Calculated properties

formula, space group, system, method, theoretical smallest direct gap [eV], lab value
B3Al2Sb5, I-4m2, -1% biaxial strain in the (001) plane, optB88-vdW, 0.260, -
WTe2, -, sheet, PBEsol, 1.161, -
InSe, -, "sheet, +0.75% biaxial strain in its plane", HSE06@PBE, 2.324, -
Pb2TiSnO6, I4mm, -, HSEsol, 3.747, -
Ba2LaTaO6, R-3, -, PBE0@PBE, 6.345, -
HfS2O6, Pa-3, -, TPSS, 4.173, -
3C-SiC, F-43m, -0.75% uniaxial strain along [110], PBE, 4.456, "unstrained SiC (3C, F-43m): smallest direct gap 5.8 eV (X5v-X1c critical point transition, assigned with band calculation, reflectivity)"
HfSi5N8, Pm, -, HSE06@PBE, 4.453, -
LuBi2O4Cl, P4/mmm, "-1.5% biaxial strain in the (001) plane, other dimensions held", PBEsol+D3, 1.563, -
RbNaCO3, P3m1, -1% uniaxial strain along [0001], HSE06@PBE, 4.757, -
SrBPF10, P-62m, -, PBE0@PBE, 10.52, -
ordered Ge0.2Si0.8C, I-4m2, -, PBE0, 3.177, -
ordered Hf0.5Zr0.5S2, -, sheet, PBE, 1.218, -
Sr2TiSnO6, Pmm2, on the lattice of Ba2TiSnO6, HSE06, 4.439, -
cubic perovskite KPbBr3, -, -, PBEsol, 1.431, -
Mg2YNbO6, Cc, -, PBE0, 5.818, -
GeS, R3m, -1% uniaxial strain along [0001], GLLB-SC, 0.426, "unstrained GeS (Pnma): smallest direct gap 1.59 eV (single crystal, 295 K, photoreflectance)"
AlB3As4, Amm2, -, r²SCAN, 0.806, -
BiSbSeTe2, -, sheet, HSE03, 1.308, -
Ba2SbTaO6, Fm-3m, -, PBE, 1.855, -
NaGaTe2, I4/mcm, on the lattice of NaInTe2, PBEsol, 0.308, -
SrPSe3, P21/c, +1.5% biaxial strain in the (001) plane, HSE06@PBE, 3.014, -
spinel Mg2GeO4, -, -1% biaxial strain in the (110) plane, HSE06@PBE, 5.177, "Mg2GeO4 (spinel, Fd-3m): optical gap 5.1 eV (film, spectroscopic ellipsometry)"
ordered Hf0.5Zr0.5O2, P-4m2, -, GW (G0W0@PBE), 5.941, -